Simulation summary

Hf₁₆Ti₇IrO₄₇F (space group Amm2) | r2SCANh | V/N 12 Å^3/atom
Ti6Mo2N7 (space group P4/mmm) | DFT-r2SCAN | V/N 10 Å^3/atom
L12 Ag₃In | DFT-r2SCAN | V/N 18 Å^3/atom; vs experiment: volume = 17.79 Å³/atom (diffraction)
YInAs (space group P4/nmm) | DFT-r2SCAN | V/N 25 Å^3/atom
Tl₂Ta₃HS₆ (space group P6₃/mcm) | DFT-r2SCAN | V/N 20 Å^3/atom
SrGa4Se7 (space group Pmn21) | r2SCAN+rVV10 | V/N 26 Å^3/atom
Ti₂Co₃Ni₃ (space group Pmmm) | DFT-r2SCAN | V/N 11 Å^3/atom
YHfAu₆ (space group P4mm) | DFT-r2SCAN | V/N 19 Å^3/atom